crystal & symmetry & system & theory & remark & result & observed \\
\hline
HgO & P3221 & As substituting for Hg, 1 in 12 & r2SCAN+rVV10 & doubtful & substitution energy -0.54 eV & - \\
Mn₂GdSi₂ & I4/mmm & - & SOGGA & - & net moment 2.08 μB/atom & saturation moment per atom 0.9 μB (tetragonal ThCr2Si2-type, 5 K, vibrating sample magnetometry) \\
SnHg₂SiP₄ & Ama2 & - & SG4 & - & volume 22.9 Å³/atom & - \\
ScRu4Sn6 & I-42m & (001) surface, 9.8 Å film & r2SCAN+D3(BJ) & - & theoretical band gap 0.00 eV & - \\
Ge₃C₂ & Imm2 & - & r2SCAN+SOC & - & density of states within about 0.2 eV of the Fermi level 0.049 states/eV per atom & - \\
TiZrHf₂Se₈ & P2/m & two-dimensional structure, layer count 1 & r2SCAN+D3(BJ) & - & electron affinity 5.34 eV & - \\
Sn₃Pt₂ & R3̄c & (101̄1) surface plane, 11.1 Å thick film & DFT (LDA) & - & theoretical band gap 0.00 eV & - \\
SrCaS2O8 & P-3m1 & N substituting for O (1-fold site), 1 in 24 & hybrid DFT (HSE06) & - & theoretical widest gap near the Fermi level 3.952 eV; theoretical gap between filled and empty levels 1.966 eV; net spin moment of the cell 1 μB; largest spin moment on one atom 0.542 μB & - \\
Cu2ZnGeTe4 & I-42m & Hg substituting for Cu, 1 in 8 & DFT-PBEsol & - & substitution energy 0.35 eV & - \\
VCl₃ & C2/m & two-dimensional structure, layer count 1 & rVV10 & - & cleavage energy 0.27 J/m2 & - \\
MgSrBaAs₂ & Cmc2₁ & (100) surface plane, 9.0 Å thick film & vdW-DF-cx & doubtful: it includes the strain energy of another functional's geometry & surface energy 1.02 J/m2 & - \\
PdCr₃ & Pm3̄n & - & DFT (LDA) & - & density of states within about 0.4 eV of the Fermi level 1.378 states/eV per atom & - \\
ZrUCsTe₅ & Pmma & - & DFT-PBEsol & - & density of states within about 0.4 eV of the Fermi level 0.904 states/eV per atom; spin polarisation near the Fermi level 68.79 %; largest spin moment on one atom 1.813 μB & - \\
In₂Ti₅N₃ & R3̄m & Pb_In defect, 1 out of 8 & DFT (r2SCAN) & - & lattice constant a 3.065 Å; lattice constant c 49.30 Å; mean distance from the doped site to its 12 nearest neighbours 3.024 Å; change in volume per atom 0.337 % & - \\
Bi₂SrO₄ & C2/m & H_O defect (site 3 of 4), 1 out of 16 & HSE06+D3(BJ) & - & theoretical widest gap near the Fermi level 3.478 eV; theoretical gap between filled and empty levels 0.000 eV & - \\
GaZnIr₂ & Fm3̄m & In_Ga defect, 1 out of 8 & SevenNet-l3i5 (machine-learned potential) & - & substitution energy 1.03 eV & - \\
In₄Zn₃MgAs₄Se₄ & R3m & - & DFT-PBEsol & - & energy of formation -0.45 eV/atom & - \\
RhMn₄Ta₅ & P4/mmm & (101) surface plane, 11.8 Å thick film & vdW-DF-cx & - & work function 3.58 eV & - \\
CoLa₆Te₂ & P31m & neutral Co_Te defect, pure-element reservoirs, 27-atom supercell & DFT-PBEsol & - & defect formation energy 4.46 eV & - \\
Fe₂Mg & Fd3̄m & neutral Fe_Mg defect, Mg-rich case, periodic cell with 24 atoms & hybrid DFT (HSE06) & doubtful: it includes the strain energy of another functional's geometry & defect formation energy -0.23 eV & - \\
Zn₂MgF₆ & P3̄1m & (101̄0) surface plane, 4.4 Å thick film & vdW-DF3-opt2 & - & ionization energy 8.09 eV & - \\
BaMgIn3Ga & P3m1 & - & MACE-MPA-0 (machine-learned potential) & - & highest zone-centre vibration of the computed cell 146.9 cm⁻¹; energy of mixing from BaMgGa4 and BaMgIn4 in the P6/mmm structure 12.13 meV/atom & - \\
CaPbTi2O6 & Amm2 & - & hybrid DFT (HSE06) & - & lattice constant a 3.725 Å; lattice constant b 7.521 Å; lattice constant c 9.192 Å & - \\
Ru3Co3Ni2Al4 & P2/m & Pd substituting for Co (8-fold site), 11.1% Pd & DFT-PBEsol & - & lattice constant a 6.394 Å; lattice constant b 2.913 Å; lattice constant c 8.132 Å; mean distance from the doped site to its 8 nearest neighbours 2.517 Å; change in volume per atom 1.176 % & - \\